According to PBE0@PBE, the (010) surface of Ca2ZrSnS6 (P21/c) (7.0 Å film) has an ionization potential of 6.87 eV.
According to DFT (r2SCAN), a (001) film of EuVO4 (about 11 Å thick) has an ionization potential of 7.29 eV.
At the PET-OMAD-S (machine-learned potential) level, neutral platinum on the germanium site (Pt_{Ge}) in Zr₂PtGe₂ (No. 127) (supercell size: 30 atoms, reference: pure elements) shows a defect formation energy of -0.16 eV.
At the DFT (PBEsol) level, ordered Al₀.₂₅Ga₀.₇₅O (No. 5) shows a bulk modulus of 100 GPa.
According to DFT (PBEsol), Cs substituting for Ba (8-fold site) in Ba3Zn2Sn2 (C2/m) (1 in 12) has a density of states within about 0.4 eV of the Fermi level of 0.649 states/eV per atom.
According to OFR2, Ga substituting for Si in Ag2SiSeTe2 (Cm) (1 in 6) has a computed widest gap near the Fermi level of 0.409 eV and a computed gap between filled and empty levels of 0.000 eV.
At the DFT (r2SCAN) level, Rb2MgCrH6 (P-3m1) shows a hole mass (harmonic mean over directions) of 3.236 m_e, a shear modulus (Hill average) of 12.33 GPa, a Young's modulus (Hill average) of 30.87 GPa, an elastic constant C11 of 34.86 GPa, an elastic constant C12 of 12.23 GPa and an elastic constant C13 of -0.08 GPa.
In experiments on undoped SrTiO3 (I4/mcm), the band gap is 3.2 eV (single crystal, 4.2 K, spectroscopic ellipsometry). According to vdW-DF, V substituting for Sr in tetragonal SrTiO3 (I4/mcm) (1 in 8) has a computed widest gap near the Fermi level of 1.490 eV and a computed gap between filled and empty levels of 0.021 eV.
According to DFT (r2SCAN), nitrogen replacing silicon (N_{Si}) in Ra₂Si (No. 225) (substituted fraction x = 1/8) has a substitution energy of 1.74 eV.
At the hybrid DFT (HSE06) level, neutral germanium on the silicon site (Ge_{Si}) (site 1 of 2) in Sn₃Ge₃Si (No. 8) (supercell size: 42 atoms, reference: pure elements) (remark: doubtful: it includes the strain energy of another functional's geometry) shows a defect formation energy of -0.22 eV.
At the DFT (PBEsol) level, Ir₃CoSi₂(110) surface (No. 26) (6.9 Å thick) shows a work function of 5.08 eV.
According to PET-OMat-S (machine-learned potential), Ag₂CdSiS₃Te(010) surface (No. 8) (7.9 Å thick) has a surface energy of 0.24 J/m².
At the WC level, calcium metavanadate(110) surface (No. 15) (14.0 Å thick) shows an electron affinity of 3.59 eV.
At the hybrid DFT (HSE06) level, In₃AsSb₂ (No. 12) shows a density of states within about 0.4 eV of the Fermi level of 0.311 states/eV per atom.
According to DFT (PBEsol), Cd5HgS2Se4 (P1) has a hole mass (harmonic mean over directions) of 0.113 m_e and an energy of mixing from Cd3SSe2 and Hg3SSe2 in the Cc structure of 4.070 meV/atom.
At the DFT (PBEsol) level, neutral copper on the palladium site (Cu_{Pd}) (next to 4 Cu and 8 Pd) in NbPd₆Cu (No. 123) (32 atoms per supercell) shows a density of states within about 0.4 eV of the Fermi level of 0.702 states/eV per atom.